DFT results

compound	space group	measured	method	remark	result
tetragonal Cs3MoO5	I4/mmm	-	DFT-HSE06	-	calculated lowest direct bandgap 3.49 eV; calculated band-gap energy (incl. SOC) 3.44 eV
trigonal digallium triselenide (Ga2Se3)	P3m1	Ga2Se3 (α, sphalerite, F-43m): smallest direct gap 2.1 eV	r²SCAN+rVV10	-	calculated lowest direct bandgap 1.50 eV
Ba4As2Te	Cc	-	DFT-HSE06	-	calculated lowest direct bandgap 1.77 eV; calculated band-gap energy (incl. SOC) 1.66 eV
tetragonal CuGaI4	I-4	-	DFT-HSE06	-	calculated lowest direct bandgap 3.03 eV; calculated band-gap energy (incl. SOC) 2.72 eV
MgBeSi2P4	Pc	-	HSEsol	-	calculated lowest direct bandgap 2.32 eV; volumetric mass density 2.40 g cm⁻³; decomposition energy (negative if stable) 44 meV atom⁻¹
rhombohedral NaZn2Ta2F15	R-3c	-	DFT-HSE06	-	calculated lowest direct bandgap 6.35 eV; calculated band-gap energy (incl. SOC) 6.20 eV
tetragonal InAl3N4	I-42m	-	DFT-HSE06	-	calculated lowest direct bandgap 3.77 eV; calculated band-gap energy (incl. SOC) 3.76 eV
cubic Ag4Hf3S8	P4332	-	DFT-HSE06	-	calculated lowest direct bandgap 2.18 eV
SrTa4O11	P6322	-	DFT-HSE06	-	calculated lowest direct bandgap 5.21 eV
rhombohedral Hg3Si4O8	R-3m	-	DFT-HSE06	-	calculated lowest direct bandgap 1.96 eV; calculated band-gap energy (incl. SOC) 0.86 eV; volumetric mass density 4.09 g cm⁻³; decomposition energy (negative if stable) 43 meV atom⁻¹
cubic HfW4Te8	F-43m	-	DFT-HSE06	-	calculated lowest direct bandgap 1.47 eV; calculated band-gap energy (incl. SOC) 1.09 eV
monoclinic SmYV2O6	P21/m	-	DFT-HSE06	4f levels left out	calculated lowest direct bandgap 2.56 eV; calculated band-gap energy (incl. SOC) 2.51 eV
NiAs-type magnesium selenide	-	MgSe (cubic): density 4.2 g/cm³; MgSe (zinc blende, F-43m): band gap 4.05 eV (300 K)	DFT-HSE06	-	calculated lowest direct bandgap 3.40 eV; calculated band-gap energy (incl. SOC) 3.21 eV; volumetric mass density 4.18 g cm⁻³; decomposition energy (negative if stable) 25 meV atom⁻¹
rhombohedral Pb5O8	R-3m	Pb5O8 (phase not stated): density 9.514 g/cm³ (tetragonal)	DFT-HSE06	-	calculated lowest direct bandgap 3.07 eV; calculated band-gap energy (incl. SOC) 2.70 eV; volumetric mass density 7.49 g cm⁻³; decomposition energy (negative if stable) 56 meV atom⁻¹
rhombohedral ScAl3O6	R3	-	DFT-HSE06	-	calculated lowest direct bandgap 7.28 eV; volumetric mass density 4.01 g cm⁻³; decomposition energy (negative if stable) 56 meV atom⁻¹
monoclinic NaLiMgSiTe4	Pc	-	DFT-HSE06	-	calculated lowest direct bandgap 2.78 eV; calculated band-gap energy (incl. SOC) 2.45 eV; volumetric mass density 3.75 g cm⁻³; decomposition energy (negative if stable) 14 meV atom⁻¹
RhBO3	P-62c	-	DFT-HSE06	-	calculated lowest direct bandgap 3.06 eV
V5O6	Cm	-	DFT-HSE06	-	calculated lowest direct bandgap 1.07 eV; volumetric mass density 5.17 g cm⁻³; decomposition energy (negative if stable) 18 meV atom⁻¹
AgSbO3	Pn-3	AgSbO3 (Fd-3m): band gap 2.3 eV (powder, spectroscopic ellipsometry)	DFT-HSE06	-	calculated lowest direct bandgap 1.98 eV
pyrochlore yttrium digermanate	-	-	DFT-HSE06	-	calculated lowest direct bandgap 5.40 eV; calculated band-gap energy (incl. SOC) 5.29 eV
RbHoO2	R-3m	-	DFT-HSE06	4f levels left out	calculated lowest direct bandgap 5.30 eV; calculated band-gap energy (incl. SOC) 5.05 eV
rhombohedral Li6MgHf2Zr2N8	R-3m	-	DFT-HSE06	-	calculated lowest direct bandgap 3.51 eV; calculated band-gap energy (incl. SOC) 2.60 eV
A-type yttrium(III) oxide	P-3m1	Y2O3 (Ia-3): band gap 5.7 eV	DFT-r2SCAN	-	calculated lowest direct bandgap 5.21 eV
monoclinic Na3BO4	P21/c	-	DFT-HSE06	-	calculated lowest direct bandgap 5.20 eV; volumetric mass density 2.44 g cm⁻³; decomposition energy (negative if stable) 66 meV atom⁻¹
orthorhombic barium metatantalate (BaTa2O6)	Pbam	BaTa2O6 (orthorhombic): band gap 4.1 eV; BaTa2O6 (tetragonal, P4/mbm): band gap 3.8 eV	DFT-HSE06	-	calculated lowest direct bandgap 5.08 eV; calculated band-gap energy (incl. SOC) 4.45 eV
orthorhombic MgZnO2	Pmc21	MgZnO2 (alloy, P63mc): band gap 4.5 eV (film)	HSEsol	-	calculated lowest direct bandgap 3.82 eV; volumetric mass density 4.36 g cm⁻³; decomposition energy (negative if stable) 58 meV atom⁻¹
orthorhombic SrCdHf2O6	Pmc21	-	DFT-HSE06	-	calculated lowest direct bandgap 4.68 eV
PbSn3O8	Cmmm	-	DFT-HSE06	-	calculated lowest direct bandgap 1.83 eV; calculated band-gap energy (incl. SOC) 1.86 eV
triclinic BaIrO5	P-1	-	DFT-HSE06	-	calculated lowest direct bandgap 1.49 eV
rhombohedral WB6O12	R-3	-	DFT-r2SCAN	-	calculated lowest direct bandgap 3.89 eV
rhombohedral LuSn2NbO6	R3m	-	DFT-r2SCAN	-	calculated lowest direct bandgap 2.94 eV
monoclinic InAlO3	C2/m	-	DFT-PBEsol	-	calculated lowest direct bandgap 2.60 eV